Computed values

14H-SiC, +1.6% uniaxial strain along [1-100] / r2SCAN / cell volume per atom: 10.4 A^3/atom; vs experiment: unstrained SiC (P3m1): volume = 10.35 Å³/atom (diffraction)
AlBi₃O₆ [Imm2] / PBEsol / cell volume per atom: 14.3 A^3/atom
Ga2AlN3 [P3m1], +1.5% biaxial strain in the (0001) plane / MACE-MPA-0+D3(BJ) (machine-learned potential) / cell volume per atom: 11.3 A^3/atom
Al₂Ga [P-3m1], +3% uniaxial strain along [0001] / r2SCAN / cell volume per atom: 16.7 A^3/atom
ordered Si₁.₅Sn₀.₂₅Ge₀.₂₅C [P1], +1% biaxial strain in the (001) plane / PBEsol (remark: doubtful: it relaxed to a cell whose proportions differ from the given one's by over 8%) / cell volume per atom: 13.7 A^3/atom
ordered GaP₀.₇₅As₀.₂₅ [Cm] / r²SCAN+D3(BJ) / cell volume per atom: 20.6 A^3/atom
MoZrC₂ [P4/mmm], +1.5% biaxial strain in the (001) plane / r2SCAN / cell volume per atom: 11.9 A^3/atom
GaSb / PET-OMAD-S (machine-learned potential) / cell volume per atom: 28.5 A^3/atom